SevenNet-l3i5 (machine-learned potential) run on Zr2Mo2CrC5 (space group R3m), +2% uniaxial strain along [0001] finished: volume = 11.1 Å^3/atom
DFT (LDA) run on rhombohedral IrO₂ (space group No. 166) finished: calculated VBM–CBM gap = 0.00 eV; vs measured: IrO2 (rutile, P42/mnm): band gap 0 eV (metallic, no gap)
DFT-PBEsol run on monoclinic MoPtCo (space group No. 11) finished: ρ = 14.50 g cm⁻³, mean NN distance = 2.566 Å, unit cell dimension a = 4.579 Å, lattice parameter b = 4.274 Å, cell length c = 4.670 Å, lattice angle β of the conventional cell = 118.7 degrees
DFT-PBEsol run on K2TiBr6 (space group I4/m) finished: ΔHf = -1.61 eV per atom; vs measured: K2TiBr6 (phase not stated): formation enthalpy -1493 kJ/mol
DFT-PBEsol run on NpH3 (space group P-3m1) finished: ΔHf = -0.16 eV per atom
DFT-HSE06 run on trigonal Ba₂SrZr₂HfO₉ (space group No. 164) finished: calculated VBM–CBM gap = 4.88 eV
PBEsol+DMFT run on orthorhombic Cr₂Fe₃Sn₃ (space group No. 47) finished: maximum long-time d-shell magnetic moment in the paramagnetic phase = 2.891 μB, largest instantaneous d-electron local moment = 3.314 μB
SevenNet-l3i5 (machine-learned potential) run on monoclinic Li₂Al₂GeO₆ (space group No. 12) finished: volume = 9.4 Å^3/atom
DFT (LDA) run on La6GeTe3S2 (space group C2/m) finished: DOS near EF (about ±0.4 eV) = 0.429 states/eV per atom
r²SCAN+rVV10 run on rhombohedral MnRh₃O₈ (space group No. 166) (remark: doubtful) finished: DOS near EF (about ±0.4 eV) = 0.559 states/eV per atom, highest spin moment of any atom = 2.968 μB
DFT-r2SCAN run on hcp Fe (space group No. 194), FM configuration (remark: doubtful: it relaxed to a cell whose proportions differ from the given one's by over 8%) finished: volume = 12.2 Å^3/atom; vs measured: Fe (Im-3m): volume 11.64 Å³/atom (10 K, diffraction)
PET-OMAD-S+D3(BJ) (machine-learned potential) run on monoclinic GeH₃BCl₅AsSi (space group No. 11), at a pressure of 1 GPa finished: volume = 20.8 Å^3/atom
HISS run on tetragonal RhPdIn₂ (space group No. 123), initial space group P4/mmm, form 1 finished: DOS near EF (about ±0.4 eV) = 0.310 states/eV per atom
RPA@r²SCAN run on trigonal GaSCl (space group No. 156) finished: ΔHf = -1.13 eV per atom
DFT-r2SCAN run on GeSnSTe (space group P4/mmm) finished: ΔHf = -0.04 eV per atom
DFT (LDA) run on rhombohedral Sn₆H₁₂N₃OP (space group No. 160) finished: calculated VBM–CBM gap = 2.14 eV
rVV10 run on orthorhombic CTe₂ (space group No. 62) finished: volume = 33.8 Å^3/atom
DFT-HSE06 run on Ca2LuRuO6 (space group C2/m) finished: mean distance between the lutetium site and the 6 closest atoms = 2.185 Å
DFT-r2SCAN run on half-Heusler TiPtGe (space group No. 216) finished: electron effective mass = 0.57 m_0
GW (G0W0 from PBEsol) run on monoclinic C₈H₂Cl₄O₄ (space group No. 12) finished: calculated minimum direct band gap = 6.012 eV
DFT-r2SCAN run on monoclinic SbIn₃S₄Te₂ (space group No. 8) finished: volume = 32.8 Å^3/atom
DFT (LDA) run on tetragonal BaCa₂NP (space group No. 123), at a pressure of 3 GPa finished: volume = 22.2 Å^3/atom
DFT (LDA) run on trigonal RbIrS₂ (space group No. 164) finished: lowest zone-centre optic mode frequency (negative when imaginary) = 73.27 cm⁻¹, average high-frequency dielectric constant = 9.122, direction-averaged n(0) = 3.020
DFT-r2SCAN run on trigonal Nb₂Os (space group No. 164) finished: DOS near EF (about ±0.2 eV) = 0.576 states/eV per atom, ⟨vF⟩ = 6.003 10⁵ m/s